Pd2In3 intermetallic (P-3m1, #164), (0001)-plane biaxial strain: +2.4%; HSEsol; calculated band-gap energy: 0.00 eV
Gd2BiO2 (I4/mmm), +4.5% shear strain between [001] and [100]; HSE06; calculated band-gap energy: 0.00 eV
Sc3InGaN5 (Imm2), -4.5% biaxial strain in the (001) plane, other dimensions held; HSE06; calculated band-gap energy: 1.84 eV
UAu2 intermetallic (Cmmm, #65), (001)-plane biaxial strain: +2%; r²SCAN; density of states N(E) averaged over approximately EF ± 0.4 eV: 0.875 states/eV per atom; max. atomic spin moment ms: 2.713 Bohr magnetons; elastic strain energy: 12.67 meV per atom; avg. in-plane stress (+ = tension): 4.790 GPa [experiment: unstrained UAu2 (P6/mmm): ordered moment 1 μB (for U, 2 K, magnetometry and neutron diffraction)]
Co2Fe5Pd (Imm2); SevenNet-0 (machine-learned potential); lowest optical phonon frequency at Γ (imaginary shown as negative): 67.62 cm^-1
CuCNO (P63mc, #186); PBEsol; volume per atom: 11.9 A^3/atom
molybdenum tungsten aluminum oxide Mo2WAl3O12 (C2/m, #12); mTASK; calculated band-gap energy: 0.00 eV
SrBiO3 (P21/c); HSE06; calculated band-gap energy: 1.37 eV
barium nickel oxide Ba3Ni2O6 (I4/mmm, #139); r²SCAN; magnetization M: 0.18 μB per atom
Cd5HgSTe5 (Pmm2, #25); Stillinger-Weber (force field); G_VRH: 20.83 GPa; Young's modulus (Voigt–Reuss–Hill average): 54.17 GPa; VRH Poisson's ratio: 0.300; vL (polycrystal): 3.447 km/s; transverse sound velocity vt of the polycrystalline aggregate: 1.842 km/s; elastic-constant Debye temperature TD: 192.4 K
sodium bismuth tin oxide NaBiSn2O6 (P4/mmm, #123); SevenNet-l3i5+D3(BJ) (machine-learned potential); volume per atom: 13.3 A^3/atom
copper zinc gallium selenide CuZnGaSe3 (Cc, #9); PET-OMat-S (machine-learned potential); E_form: -0.54 eV/atom
Ti3Mo5 intermetallic (P4/mmm, #123); PET-MAD-S 1.6 (machine-learned potential) (remark: without LO-TO splitting); highest Γ-point phonon frequency: 264 cm^-1
MnFeZn2 intermetallic (I4/mmm, #139), pressure: 3 GPa; r²SCAN; density of states N(E) averaged over approximately EF ± 0.2 eV: 0.492 states/eV per atom; average band velocity magnitude at EF: 5.194 10⁵ m/s; spin polarisation of the electronic states near the Fermi level: -51.10 %; G_VRH: 68.38 GPa; Young's modulus (Voigt–Reuss–Hill average): 174.9 GPa; elastic stiffness coefficient c11: 185.4 GPa
manganese tungsten oxide Mn3WO6 (R-3, #148), -1.5% strain applied along the [11-20] axis; PET-OMat-S (machine-learned potential) (remark: not the ground state); elastic strain energy: 1.092 meV per atom; σ_uniaxial (tensile > 0): -1.828 GPa
LiGe2P3 (Cc); HSE06; calculated band-gap energy: 1.22 eV